Computed values

In4 P6 Sr3 Zn2 (space group #166); HSE06; calculated E_g (direct) 1.22 eV
H4 Li2 Pd1 (space group #64); r²SCAN; density ρ 3.06 g/cm3; energy relative to competing phases 16 meV/atom; cohesive energy 2.71 eV atom⁻¹
Bi1 Ru1 Te1 (space group #14), start: r²SCAN; GW (G0W0 from r2SCAN); calculated bandgap energy 0.7 eV
B2 Cs3 O12 Ta3 (space group #157); r²SCAN; d_h 46.9 pC/N; minimum principal piezoelectric strain coefficient for a field along the polar axis -12.8 pC/N; maximum shear-mode piezoelectric charge coefficient 66.4 pC/N; maximum thickness-shear electromechanical coupling coefficient k² 43.6 %
Bi1 Ca2 Ho1 O6 (space group #146); r²SCAN (remark: 4f levels left out); calculated E_g (direct) 2.88 eV
H2 Li1 Pd2 (space group #139); PBEsol with the coupling to phonons; electronic specific heat coefficient γ 3.13 mJ/(mol K²)
BaAg2 (space group P6/mmm); r²SCAN; V/N 30 Å³/atom [experiment: BaAg2 (Imma): volume = 27.99 Å³/atom (293 K, diffraction)]
Ca1 O4 W1 (space group #88); r²SCAN; electron effective mass for density of states calculations 3.74 m0; minimum directional electron effective mass 3.10 m0; m*_e along the heaviest axis 6.26 m0; CB to CB+1 separation ΔE at the CBM k-point 0.46 eV; density of states effective mass of holes m_dh 6.41 m0; effective hole mass m_h* along the direction of smallest mass 2.26 m0
Li7O2BrCl2 (space group I4/mmm); HSE06; calculated E_g (direct) 6.54 eV
Ba1 S4 Sb2 (space group #12); r2SCAN+rVV10; calculated Kane energy parameter of the lowest vertical band-to-band transition 1.80 eV
C4 La2 O6 (space group #12); r2SCAN+rVV10; V/N 13 Å³/atom
I1 In1 Te1 (space group #14); HSE06+D3; V/N 36 Å³/atom [experiment: volume = 38.96 Å³/atom (diffraction)]
Nb3Os (space group P4/mmm); r²SCAN; r2SCAN resistivity of a square wire of width 8 nm at 300 K 18.4 μΩ-cm
HgZnCl4 (space group I-4); the Wannier-Mott model (on r2SCAN's masses and permittivity); exciton binding energy E_b (Wannier–Mott model) 0.429 eV; exciton radius in the hydrogenic Wannier-Mott model 5.1 Å
CaHg6Cl8 (space group R-3); r2SCAN+rVV10; total magnetic moment per atom 0.0 μB per atom
AlGeTe (space group R-3m); r2SCAN+rVV10; hole effective mass in the heaviest direction 1.05 m0; VB1–VB2 splitting at the VBM 0.51 eV; smallest splitting between the lowest and next conduction bands near the conduction band minimum 1.17 eV; closest approach in energy of the top valence band to the next lower band around the VBM 0.41 eV; hole effective mass averaged in the layer plane 1.05 m0
Ga4Se3S (space group Pm); vdW-DF-cx; E_form -0.6 eV atom⁻¹
Mg3 O6 W1 (space group #146); HSE06; calculated E_g (direct) 5.02 eV
antiperovskite Mg3AsN (space group Pm-3m); r2SCAN+rVV10; E_form -0.9 eV atom⁻¹
As2 Zn1 (space group #98); r2SCAN+rVV10; calculated bandgap energy 0.7 eV [experiment: As2 Zn1 (P21/c): band gap = 0.92 eV]
B1 F4 Ga1 (space group #121); HSE06; calculated E_g (direct) 6.15 eV
SrPd2Tl2 (space group I4/mmm); PBEsol; total magnetic moment per atom 0.0 μB per atom
ordered K0.5Na0.5N3 (space group #97); r²SCAN; E_form -0.1 eV atom⁻¹
In2 S3 (space group #206); r2SCAN+rVV10; total magnetic moment per atom 0.0 μB per atom
F3 K1 Sn1 (space group #161); r²SCAN; maximum thickness-extensional electromechanical coupling k_t² 26.7 %; piezoelectric coefficient e_33 along the direction of its maximum 0.57 C/m2; maximum e31,f 0.96 C/m2; largest ratio of the squared effective piezoelectric coefficient e31,f to the absolute permittivity 10.0 GPa; d_h 17.5 pC/N; minimum principal piezoelectric strain coefficient for a field along the polar axis 0.9 pC/N
Cs2 O12 Sr2 W3 (space group #5); r²SCAN; E_form -2.7 eV atom⁻¹
Sc4O4(OH)3F (space group Pm); G0W0 from r2SCAN; smallest direct bandgap in single-shot GW (G₀W₀) with spin–orbit effects 6.67 eV; calculated energy of the minimum direct gap above E_g in G₀W₀ with SO coupling 0.00 eV
As2 Hf1 K2 O6 (space group #166); r²SCAN; E_form -2.2 eV atom⁻¹
Br2 Ge1 I2 Rb2 (space group #42); r2SCAN+rVV10; total magnetic moment per atom 0.0 μB per atom
B2 Ba1 C2 (space group #140); HSE06; calculated bandgap energy 0.4 eV
YAl2AsSe6 (space group P1); r2SCAN+rVV10 (remark: without LO-TO splitting); top zone-centre optical mode 407 cm⁻¹
Li1 Pb1 Sb1 (space group #216); r²SCAN; total magnetic moment per atom 0.0 μB per atom